Calculated properties

Crystal & Space group & System & Theory & Remark & Result & experiment \\
\hline
Ba₂Lu₄Rh₁₁ & #164 & - & DFT (PBE) & - & V/N 20.0 A^3/atom & - \\
antiperovskite Li3OBr & Pm-3m & - & an optimally tuned hybrid (PBE-based, with a spin-orbit correction) & - & calculated optimally tuned hybrid-functional separation between the lowest direct gap and the fundamental gap 0.00 eV & - \\
AcPtSb & #216 & - & DFT (r2SCAN) & - & calculated E_g 0.00 eV & - \\
PrAg₂Ge₂ & #139 & - & DFT (r2SCAN) & - & density ρ 8.13 g/cc; energy above the convex hull of competing phases -26 meV/atom; electronic DOS g(E_F) 0.22 per eV per atom & - \\
ScCu4Al8 & I4/mmm & - & DFT (r2SCAN) & - & V/N 14.6 A^3/atom & - \\
Ta2N & P-31m & - & DFT (r2SCAN) & - & formation energy per atom -1.03 eV atom⁻¹ & formation enthalpy = -270.7 kJ/mol, or -0.9352 eV/atom (298.15 K, combustion bomb calorimetry) \\
fluorite-type PtIn₂ & - & - & DFT (r2SCAN) & - & formation energy per atom -0.61 eV atom⁻¹ & - \\
Ba₂CoNbO₆ & #139 & point defect V_O⁰, in the oxygen-rich limit & DFT (r2SCAN) & - & formation energy 2.62 eV & - \\
YCuOS & R-3m & - & DFT (r2SCAN) & - & formation energy per atom -2.26 eV atom⁻¹ & - \\
NbRhSb & #62 & - & DFT (PBEsol) & - & density ρ 10.12 g/cc; electronic DOS g(E_F) 0.69 per eV per atom & - \\
B2 ScZn & - & - & DFT (r2SCAN) & - & formation energy per atom -0.41 eV atom⁻¹ & formation enthalpy = -83 kJ/mol (298 K, high-temperature direct synthesis calorimetry) \\
LaIrGe & I41md & - & r²SCAN+rVV10 & - & calculated E_g 0.00 eV & band gap = 0 eV (tI12 (LaPtSi), a metal, no gap) \\
Ba₃MgAl₈ & #25 & - & DFT (r2SCAN) & - & V/N 25.9 A^3/atom & - \\
alpha-Ti₃SiC₂ & - & - & DFT (r2SCAN) & - & density ρ 4.51 g/cc; energy above the convex hull of competing phases -9 meV/atom; cohesive energy per atom 6.59 eV atom⁻¹; electronic DOS g(E_F) 0.36 per eV per atom & density = 4.4 g/cm³ \\
Si: silicon with 1 N and 2 Si added, structure 747dfd & - & - & our DFT code (PBEsol) & - & energy difference ΔE with respect to the starting configuration 0.50 eV & - \\
ordered Cs₀.₅Rb₁.₅ZnO₂ & #8 & - & DFT (PBE) & - & calculated min. direct gap 1.84 eV & - \\
ThOI₂ & #63 & - & r²SCAN+rVV10 & - & calculated E_g 3.14 eV & - \\
BaGa₂SiTe₆ & #15 & - & r²SCAN+rVV10 & - & magnetic moment 0.00 μB/atom & - \\
BaVN₂ & #129 & - & DFT (r2SCAN) & - & density ρ 5.82 g/cc & - \\
La₂GeI₂ & #166 & - & r²SCAN+rVV10 & - & formation energy per atom -1.49 eV atom⁻¹ & - \\
SnO(SO₄) & #15 & point defect Hᵢ & the study of a defect (r²SCAN, against HSE06's band edges, with one trapped carrier's self-interaction removed) & - & defect formation energy E_f (E_F at midgap, most favorable chemical potentials) -0.16 eV & - \\
LiBiTeO6 & P312 & - & r²SCAN+rVV10 & - & V/N 12.7 A^3/atom & - \\
CsPd₂Pb₃(0001) & #187 & - & r²SCAN+rVV10 & - & surface energy per unit area 0.21 J m-2 & - \\
ZrPtGe & F-43m & interstitial He & DFT (r2SCAN) & - & interstitial helium binding energy -1.05 eV; relaxation volume Ω_rel of an interstitial helium atom 2.6 Å^3; difference in total cell magnetic moment (with minus without one interstitial He atom) 0.00 μB & - \\
D022 TaPd₃(001) & - & - & r²SCAN+rVV10 & - & surface energy per unit area 2.55 J m-2 & - \\
ZnTe:As (N_As = 10^17.4 cm⁻³, T_growth = 920 °C, anion share = 0.65) & - & - & VASP (PBEsol with hybrid band edges) & - & log₁₀ of the free-hole density n_h in cm⁻³ 17.48; common logarithm of the compensating charge per cubic centimetre 13.76; dopant chemical potential relative to saturation -0.608 eV & - \\
BaTiF6 & R-3m & - & DFT (r2SCAN) & - & V/N 14.3 A^3/atom & - \\
CsBe₂AlS₄ & #46 & - & r²SCAN+rVV10 & - & calculated E_g 3.92 eV & - \\
W(211) & - & - & DFT (PBE) & - & surface energy per unit area 3.43 J m-2 & W (Im-3m): mean surface energy = 2.9 J/m² (crystal-vapor) \\
Tl₃NbS₄ & #217 & - & G₀W₀@r²SCAN & - & calculated fundamental band gap from G₀W₀ 3.49 eV & optical gap = 2.5 eV (optical transmittance edge) \\
Mo₂N₃ & #187 & - & r²SCAN+rVV10 & - & magnetic moment 0.00 μB/atom & - \\
(Be, Te) co-doped GaAs–25% AlAs (10^18.6 cm⁻³ Be, 10^17.55 cm⁻³ Te) annealed at 400 °C after growth at 400 °C in 10^−1 bar of hydrogen at anion share 1 & - & - & our DFT code (r²SCAN) & in holes, at the solubility limit & log10 doping limit (cm⁻³) 18.55 & - \\